According to LDA, AuSnSb in No. 156 has an atomic volume of 23.7 Å³/atom.
According to HSE06, Cu₂InGaS₄ in No. 82 (+1.5% uniaxial strain along [110]) has an atomic volume of 20.3 Å³/atom.
According to r2SCAN, tetragonal Mn₃Ga (+1% uniaxial strain along [001]) has an atomic volume of 13.4 Å³/atom.
At the r2SCAN level, Mg₄HfGe₃O₁₂ in No. 2 shows an atomic volume of 9.7 Å³/atom.
At the HSE12s level, AuPt₂ in No. 12 shows an atomic volume of 16.0 Å³/atom.
At the r²SCAN+SOC level, Ca₃Cu₂ in No. 164 shows an atomic volume of 26.7 Å³/atom.
According to LDA, wurtzite GaP has an atomic volume of 20.1 Å³/atom. In the lab, GaP (F-43m) shows a volume of 20.24 Å³/atom (diffraction).
According to MACE-MPA-0 (machine-learned potential), KMnO₂ in No. 13 has an atomic volume of 13.9 Å³/atom.
According to vdW-DF3-opt2, Sn3NO4F3 in R3 (at 2.5 GPa) has an atomic volume of 15.5 Å³/atom.
According to HSE06, Y₂CoRh₂Ge in No. 12 has an atomic volume of 16.9 Å³/atom.
According to r2SCAN, Sr₄PtAu in No. 123 has an atomic volume of 35.0 Å³/atom.
According to rVV10, BP in No. 194 has an atomic volume of 17.7 Å³/atom. As measured, BP (F-43m) has a volume of 11.77 Å³/atom (diffraction).
At the LDA level, Na₂SnZrSe₄ in No. 10 shows an atomic volume of 23.6 Å³/atom.
At the LDA level, Zn₅S₃Te₂ in No. 5 (+1.5% uniaxial strain along [010]) shows an atomic volume of 21.9 Å³/atom.
According to HSE06, Ca2CuO3 in Immm (-2% uniaxial strain along [100]) has an atomic volume of 12.3 Å³/atom. In experiments on unstrained Ca2CuO3 (Immm), the volume is 12.56 Å³/atom (diffraction).
At the r2SCAN level, RaBe₂AsP in No. 63 shows an atomic volume of 19.8 Å³/atom.